DFT results

Q: What does rev-vdW-DF2 give for 2H-PbI2?
A: The volume is 42.4 Å³/atom.
In experiments on PbI2 (P-3m1), the volume is 41.79 Å³/atom (diffraction).

Q: What does VASP (PBEsol) give for BP, doped with 10^20.4 cm⁻³ Be, grown at 900 °C with anion share 0.6?
A: The log10 of the holes per cm³ is 20.40, the acceptor level is 0.0710 eV, the log10 of the compensating charge per cm³ is 17.61 and the supersaturation is 0.694 eV.

Q: What does DFT-HSE06 give for PoO2 (Fm-3m)?
A: The calculated least direct gap is 4.25 eV.

Q: What does DFT-r2SCAN give for MgAlBO4 (Pnma)?
A: The electronic permittivity by r2SCAN is 2.82.

Q: What does DFT-r2SCAN give for a (1 0 0)-oriented LaPt2Ge2 surface (P4/nmm, #129)?
A: The work function is 4.06 eV.

Q: What does vdW-DF-cx give for Tl2ZnSe4 (P1, #1)?
A: The net moment is 0.00 μB/atom.

Task: estimate the DFT-PBE result for a (1 1 1)-oriented Co2P surface (Fm-3m, #225) (spin polarization neglected).
Answer: work function 4.40 eV

Task: estimate the DFT-r2SCAN result for K2ZnBr4 (P21/m, #11).
Answer: volume 33.9 Å³/atom
Measurements on K2ZnBr4 (P21/m) find a volume of 33.26 Å³/atom (291 K, diffraction).

Task: estimate the r²SCAN-D4 result for SiO2 in the Theta-1 (TON) structure with 3 CH2 groups at bridging sites.
Answer: binding of H2O 47.1 kJ/mol and density 1.94 g/cm³

Task: estimate the DFT-r2SCAN result for LaThNi2Cu2 (Imm2, #44).
Answer: energy of formation -0.25 eV/atom

Task: estimate the DFT-r2SCAN result for BaPdPb (Pnma, #62).
Answer: energy of formation -0.66 eV/atom

Task: estimate the DFT-r2SCAN result for Hf4CS (Pnma, #62).
Answer: calculated band gap 0.00 eV